Simulation summary

## TiSi3O8 in C2/m
PBE0 results
calculated smallest direct gap: 4.313 eV

## monoclinic Al2NP in Cm
GGA-PBE results
effective mass of electrons: 0.25 m_0

## monoclinic indium sulfide InS in C2/m, at 1.5 GPa
PBE+D3(BJ) results
volume per atom: 21 A^3/atom
lab value: InS (Pnnm) at ambient pressure: volume 23.29 Å³/atom (diffraction)

## cubic CaFeNbO6Sr in F-43m
CHGNet 0.3.0 (machine-learned potential) results
remark: not the ground state
volume per atom: 13 A^3/atom

## tetragonal Sb2SnTe4 in I-4m2
GGA-PBE results
volume per atom: 34 A^3/atom
lab value: Sb2SnTe4 (R-3m): volume 31.94 Å³/atom (diffraction)

## cubic molybdenum silicide Mo3Si in Fm-3m
GGA-PBEsol results
electronic DOS in a window of about ±0.2 eV centered on the Fermi energy: 0.702 states/eV per atom
mean magnitude of the group velocity on the Fermi surface: 4.603 10⁵ m/s

## tetragonal V6PtPd intermetallic in P4/mmm, biaxially strained by +1% in the (001) plane
MACE-MPA-0 (machine-learned potential) results
volume per atom: 14 A^3/atom

## SnSi3 in P-4m2
GW (G0W0 from PBE) results
calculated Eg: 0.6 eV

## HgMg3S2Se2 in P3m1, -2% biaxial strain in the (11-20) plane
GW (G0W0 from PBE) results
calculated Eg: 1.9 eV

## orthorhombic lanthanum yttrium aluminum oxide La2YAl3O9 in Cmmm
MACE-MPA-0 (machine-learned potential) results
lowest zone-center optical phonon frequency (negative if imaginary): -79.45 cm⁻¹

## ferroelectric NNaO2, +1.6% [001] uniaxial strain
GGA-PBEsol results
energy relative to the unstrained structure: 0.371 meV atom⁻¹
uniaxial stress σ (positive in tension): 0.882 GPa

## rhombohedral ordered Cs0.5K0.5F in R-3m, in the unit cell of CsAgF2
PW91 results
remark: doubtful
hole effective mass mh* harmonically averaged over directions: 2.925 m_0

## MgCoNi2C in P4/mmm, +3% shear strain between [100] and [001]
r²SCAN results
total DOS at the Fermi energy: 0.639 states/eV per atom
energy relative to the unstrained structure: 2.524 meV atom⁻¹
shear stress τ: 2.432 GPa

## monoclinic titanium platinum cobalt silicide TiPt2CoSi4 in Pm, +1.5% [010] uniaxial strain
GGA-PBE results
longest Co–neighbour distance in the first coordination sphere: 2.438 Å
avg. transverse strain εT: -0.507 %

## orthorhombic Ni5Al3 intermetallic in Cmmm, biaxially strained by -3% in the (001) plane
GGA-PBEsol results
calculated Eg: 0.0 eV

## tetragonal potassium lanthanum zirconium oxide KLaZr2O6 in P4/mmm
LDA results
volume per atom: 14 A^3/atom

## cubic AgGa intermetallic in Pm-3m
WC results
electronic DOS in a window of about ±0.2 eV centered on the Fermi energy: 0.365 states/eV per atom

## hcp Fe in P63/mmc
EAM (force field) results
volume per atom: 12 A^3/atom
lab value: Fe (Im-3m): volume 11.76 Å³/atom (298 K, diffraction)

## MnTe in P63/mmc, at 4 GPa
HSEsol results
maximum local spin moment: 4.170 μB
lab value: MnTe (hexagonal NiAs type, P63/mmc) at ambient pressure: ordered moment 4.8 μB (for Mn, neutron diffraction)

## La2Co3 in Cmce, +2% biaxial strain in the (001) plane, other dimensions held
GGA-PBE results
nearest-neighbor distance averaged over all atoms: 2.657 Å
minimum first-shell coordination distance d_min of Co: 2.432 Å
longest Co–neighbour distance in the first coordination sphere: 2.467 Å

## monoclinic ordered W0.5Mo0.5Te2 in Pm, biaxially strained by +1% in the (001) plane
PBE+D3(BJ) results
calculated Eg: 0.0 eV

## orthorhombic ordered In0.5Ga0.5Se in I222
MACE-MPA-0 (machine-learned potential) results
volume per atom: 27 A^3/atom

## LuTaO4 in P-4m2, at 3 GPa
PET-OMat-S (machine-learned potential) results
lowest zone-center optical phonon frequency (negative if imaginary): -136.8 cm⁻¹

## RbYCr2O6 in P4/mmm, -3.6% uniaxial strain along [100], other dimensions held
GGA-PBE results
calculated Eg: 0.0 eV

## SrBaHf2O6 in P4/mmm, +0.8% biaxial strain in the (110) plane
PBE0@PBE results
calculated smallest direct gap: 6.281 eV

## Cu2RhCoAl4 in P4/mmm
LDA results
remark: doubtful
electronic DOS in a window of about ±0.2 eV centered on the Fermi energy: 0.454 states/eV per atom

## orthorhombic palladium rhenium sulfide PdReS4 in Imma
GGA-PBEsol results
volume per atom: 19 A^3/atom

## monoclinic Pt3Ni4 intermetallic in C2/m, moments aligned ferromagnetically
r²SCAN results
magnetic moment: 0.6 μB/atom

## orthorhombic TaW intermetallic in Cmmm, -2.25% [001] uniaxial strain
MACE-MPA-0 (machine-learned potential) results
volume per atom: 17 A^3/atom

## rhombohedral scandium yttrium oxide Sc4Y2O9 in R3
r²SCAN results
calculated Eg: 4.2 eV

## FeCo3PtNi3 in P4mm, -1% uniaxial strain along [001]
PET-OMat-S (machine-learned potential) results
volume per atom: 12 A^3/atom

## trigonal NbSTe in P-3m1, P3m1-type order, 25% pairs of dissimilar atoms
PBE+D3(BJ) results
volume per atom: 22 A^3/atom